{"formula": "UBr2Cl2", "sg": "C2/m", "xc": "hybrid DFT (HSE06)", "computed lowest direct bandgap [eV]": 2.96}
{"formula": "AgHgRhF6", "sg": "P-31c", "xc": "r²SCAN shifted to the HSE06 gap", "n⊥c (λ = 589 nm)": 1.97, "nc(589 nm)": 1.79}
{"formula": "Cs2Ca2NpS6", "sg": "C2/m", "xc": "r²SCAN+rVV10", "conduction-band effective mass along b [m0]": 2.1, "electron effective mass perpendicular to the bc plane [m0]": 5.0, "conduction-band effective mass along c [m0]": 13}
{"formula": "ScHf", "sg": "Pmmn", "xc": "DFT (r2SCAN)", "remark": "metallic, and in good metals electrons carry most of the heat", "B/G ratio": 1.80, "longitudinal speed of sound [km s⁻¹]": 4.19, "speed of sound (transverse waves) [km s⁻¹]": 2.37, "Debye velocity [km s⁻¹]": 2.63, "Debye temperature [K]": 275, "glass limit of κ_lat [W/m·K]": 0.61}
{"formula": "Rb2Tl2Br5", "sg": "Ima2", "xc": "r²SCAN+rVV10", "density of electronic states at εF [per eV per atom]": 0.12}
{"formula": "Cs2SrBr2Cl2", "sg": "I4/mmm", "xc": "r²SCAN+rVV10", "density of states effective mass for electrons [m0]": 0.40, "Nc at 300 K [cm⁻³]": 6.4e+18, "gap to the next-higher conduction band [eV]": 0.55, "hole mass [m0]": 4.8, "mdh* [m0]": 8.4, "effective density of states in the valence band at 300 K [cm⁻³]": 6.1e+20}
{"formula": "FeAl2", "sg": "Fddd", "xc": "DFT (r2SCAN)", "B0 [GPa]": 119}
{"formula": "Sc3I7Cl", "sg": "Cm", "xc": "r²SCAN+rVV10", "average QTAIM charge of Sc [e]": 1.74, "average QTAIM charge of I [e]": -0.63, "average QTAIM charge of Cl [e]": -0.79}
{"formula": "TaVMoFe", "sg": "F-43m", "xc": "DFT (r2SCAN)", "local magnetic moment on Ta [μ_B]": -0.29, "local magnetic moment on V [μ_B]": -1.11, "local magnetic moment on Mo [μ_B]": 0.34, "local magnetic moment on Fe [μ_B]": 2.24}
{"formula": "Y4GaBi", "sg": "C2/c", "xc": "DFT (r2SCAN)", "Curie point Tc [K]": 283, "mean-field ordering temperature [K]": 477, "paramagnetic Curie–Weiss temperature [K]": 477, "energy span of the magnon dispersion [meV]": 667}
{"formula": "Sc4Sb2TeSe", "sg": "P2/m", "xc": "DFT (r2SCAN)", "electron occupation of the 3d subshell per scandium atom": 1.9, "DOS-weighted average of E − EF over occupied Sc 3d states [eV]": -2.87, "electron occupation of the 5s subshell per antimony atom": 1.6, "DOS-weighted average of E − EF over occupied Sb 5s states [eV]": -10.05, "electron occupation of the 5p subshell per antimony atom": 4.0, "DOS-weighted average of E − EF over occupied Sb 5p states [eV]": -3.11}
{"formula": "Y3Zn3Ga2", "sg": "Cmcm", "xc": "DFT (r2SCAN)", "perceptual lightness L*": 77, "a* value": 2, "CIELAB yellow-blue coordinate b*": 7, "C*": 7}
{"formula": "C24H26Cl2N4O12", "sg": "P2/c", "xc": "r²SCAN+rVV10", "density of states effective mass for electrons [m0]": 7.7, "Nc at 300 K [cm⁻³]": 5.3e+20, "gap to the next-higher conduction band [eV]": 0.00, "hole mass [m0]": 39, "mdh* [m0]": 15, "effective density of states in the valence band at 300 K [cm⁻³]": 1.5e+21}
{"formula": "NaCr3O8", "sg": "C2/m", "xc": "r²SCAN+U", "second-order elastic constant C11 [GPa]": 79.3, "second-order elastic constant C12 [GPa]": 37.5, "second-order elastic constant C13 [GPa]": 16.3, "second-order elastic constant C22 [GPa]": 172, "second-order elastic constant C23 [GPa]": 32.0, "second-order elastic constant C33 [GPa]": 50.0}
{"formula": "Rb2PdBr3Cl", "sg": "Amm2", "xc": "r²SCAN+rVV10", "electron occupation of the 3p subshell per chlorine atom": 5.6, "barycentre of the filled part of the Cl 3p band referenced to the valence band edge Ev [eV]": -2.38}
{"formula": "Co2Sn3", "sg": "P63/mmc", "xc": "r²SCAN + spin-orbit coupling", "orbital moment μL of Co for spins parallel to the c axis [μ_B]": 0.037, "cobalt orbital moment m_orb for S ∥ a [μ_B]": 0.074}
{"formula": "LaRh2As2", "sg": "C2/m", "xc": "DFT (r2SCAN)", "remark": "metallic, and in good metals electrons carry most of the heat", "B/G ratio": 2.41, "longitudinal speed of sound [km s⁻¹]": 4.26, "speed of sound (transverse waves) [km s⁻¹]": 2.20, "Debye velocity [km s⁻¹]": 2.46, "Debye temperature [K]": 273, "glass limit of κ_lat [W/m·K]": 0.67, "lab value": "LaRh2As2 (tetragonal CaBe2Ge2-type, P4/nmm): Debye temperature = 300 K (single crystal, calorimetric, relaxation calorimetry)"}
{"formula": "Ra2GdCu2CoO7", "sg": "Pmmm", "xc": "r²SCAN+U", "energy above hull (E_hull) [meV/atom]": 30, "theoretical density [g/cm³]": 8.19, "ΔEf with SOC [eV/atom]": -2.078}
{"formula": "Cs2VW3O12", "sg": "R-3m", "xc": "r²SCAN+U", "electron occupation of the 2p subshell per oxygen atom": 4.9, "barycentre of the filled part of the O 2p band referenced to the valence band edge Ev [eV]": -4.09}
{"formula": "Y3RhIr2Sn3", "sg": "P-62m", "xc": "DFT (r2SCAN)", "shear modulus G [GPa]": 51.6, "Young's modulus E [GPa]": 136, "Poisson coefficient": 0.32, "theoretical density [g/cm³]": 9.77, "B [GPa]": 124, "universal anisotropy index A^U": 0.69}
{"formula": "RbK4I5", "sg": "I4/mmm", "xc": "r²SCAN+rVV10", "minimum K–I interatomic distance [Å]": 3.49, "minimum Rb–I interatomic distance [Å]": 3.54}
{"formula": "ScTiCuZn", "sg": "F-43m", "xc": "DFT (r2SCAN)", "minimum Sc–Cu interatomic distance [Å]": 2.77, "minimum Ti–Cu interatomic distance [Å]": 2.77, "minimum Ti–Zn interatomic distance [Å]": 2.77}
{"formula": "Tl2CeU2Se6", "sg": "C2/m", "xc": "r²SCAN+rVV10", "electron occupation of the 6s subshell per thallium atom": 1.9, "DOS-weighted average of E − EF over occupied Tl 6s states [eV]": -5.30, "electron occupation of the 6p subshell per thallium atom": 0.9, "electron occupation of the 5d subshell per cerium atom": 1.7, "electron occupation of the 4f subshell per cerium atom": 1.2, "DOS-weighted average of E − EF over occupied Ce 4f states [eV]": -0.40}
{"formula": "Ni8Rh2Ge", "sg": "C2/m", "xc": "DFT (r2SCAN)", "worst-axis ρ0λ [×10⁻¹⁶ Ω m²]": 13.0, "spin polarisation of the current [%]": 52}